DFT results

ScSbGe2Te2 (P4mm, no. 99) | PET-OMat-S (machine-learned potential) (remark: without LO-TO splitting) | highest-frequency Γ mode without LO–TO splitting 203 cm^-1
Ir5Ge2Si3 (P4/mmm) | DFT-PBEsol (remark: without LO-TO splitting) | highest-frequency Γ mode without LO–TO splitting 430 cm^-1
SrTiO3 (P4mm, no. 99), (001) biaxial strain, ε = -0.8% | DFT-PBEsol (remark: without LO-TO splitting) | highest-frequency Γ mode without LO–TO splitting 560 cm^-1; vs observed: unstrained SrTiO3 (cubic perovskite, Pm-3m): highest zone-centre phonon = 546.1 cm⁻¹ (single crystal, 300 K, FTIR reflectivity)
defect chalcopyrite ZnGa2Te4 (I-4, no. 82) | DFT-PBEsol (remark: without LO-TO splitting) | highest-frequency Γ mode without LO–TO splitting 214 cm^-1
3R-MoSSe, (0001) biaxial strain, ε = -3% | PBE+D3(BJ) (remark: without LO-TO splitting) | highest-frequency Γ mode without LO–TO splitting 449 cm^-1; vs observed: MoSSe (Janus 2H-type monolayer, P3m1): highest zone-centre phonon = 441 cm⁻¹ (monolayer, 298 K, Raman)
wurtzite AlN (P63mc) | DFT-PBE (remark: without LO-TO splitting) | highest-frequency Γ mode without LO–TO splitting 707 cm^-1; vs observed: AlN (F-43m): highest zone-centre phonon = 646 cm⁻¹ (film, infrared spectroscopic ellipsometry)
Li2GeO3 (Cmc21), +1% biaxial strain in the (010) plane, other dimensions held | DFT-PBE (remark: without LO-TO splitting) | highest-frequency Γ mode without LO–TO splitting 757 cm^-1
NaCl | PBE+D3 (remark: without LO-TO splitting) | highest-frequency Γ mode without LO–TO splitting 151 cm^-1; vs observed: NaCl (Fm-3m): highest zone-centre phonon = 164 cm⁻¹ (film, far-infrared transmission)